DFT results

Crystal & Symmetry & Theory & Atomic volume [Å³ per atom] & experimental value \\
\hline
SrPt$_3$Ag$_2$ & P6/mmm & r²SCAN & 19.5 & - \\
La2Au3 & I4/mmm & r²SCAN & 25.2 & - \\
La4Rh6O19 & I23 & r²SCAN & 12.4 & - \\
Pt(NH3)4Cl2·4NH3 & P21/c & r²SCAN+rVV10 & 9.2 & volume = 9.59 Å³/atom (123 K, diffraction) \\
V$_3$AlC & Pnma & r²SCAN & 12.2 & - \\
ScZr$_3$Rh$_{12}$ & P4/mmm & r²SCAN & 15.1 & - \\
Ag$_2$CuHF$_6$ & Pmn2$_1$ & r²SCAN+U & 13.0 & - \\
Y6NiIr5 & Cmmm & r²SCAN & 19.9 & - \\
YCo$_4$Ga & F-43m & r²SCAN & 14.0 & - \\
SrZn3Al2 & P6/mmm & r²SCAN & 19.0 & - \\
UNi$_4$Al & F-43m & r²SCAN & 13.4 & - \\
Cr2Ti4O11 & P-1 & r²SCAN+U & 10.3 & - \\
Ca2PdZn4Ga3 & P-4m2 & r²SCAN & 18.8 & - \\
CeCuNTe & P4/nmm & r²SCAN & 19.3 & - \\
Bi$_2$SeCl$_2$ & C2/m & r²SCAN+rVV10 & 30.4 & - \\
ordered PuBr$_{0.5}$Cl$_{2.5}$ & Pm & r²SCAN+rVV10 & 25.5 & - \\
Ca$_2$Fe$_2$As$_2$N & C2/m & r²SCAN & 17.8 & - \\
MgZr$_2$Mo & P4/mmm & r²SCAN & 20.6 & - \\
Ag$_5$Ge$_2$O$_6$ & P-31m & r²SCAN & 12.5 & - \\
C5H8N10 & P21 & r²SCAN+rVV10 & 9.8 & volume = 10.50 Å³/atom (200 K, diffraction) \\
double perovskite Ca$_2$NiOsO$_6$ & - & r²SCAN+U & 11.3 & - \\
high-temperature trithallium lead pentabromide & - & r²SCAN+rVV10 & 32.2 & volume = 34.10 Å³/atom (diffraction) \\
ordered Rb$_{0.5}$Li$_{3.5}$SiO$_4$ & C2/m, No. 12 & r²SCAN & 10.6 & - \\
SrNi$_2$P$_4$ & I4/mmm & r²SCAN & 16.9 & - \\
Ag2TeS & P1 & r²SCAN+rVV10 & 23.6 & - \\
Ba$_3$Pd$_6$In$_5$ & Immm & r²SCAN & 24.0 & - \\
La$_3$SnS$_2$ & Immm & r²SCAN+rVV10 & 28.7 & - \\
Sr$_8$MgMn$_6$O$_{20}$ & P1 & r²SCAN+U & 12.9 & - \\
AgSeO3 & P21/m & r²SCAN+rVV10 & 14.1 & - \\
Sc$_4$AsSeS$_2$ & P2/m & r²SCAN & 19.0 & - \\
tetragonal Heusler Rh$_2$FeSn & - & r²SCAN & 14.9 & - \\
Ba3ZnIrO6 & C2/c & r²SCAN & 15.5 & - \\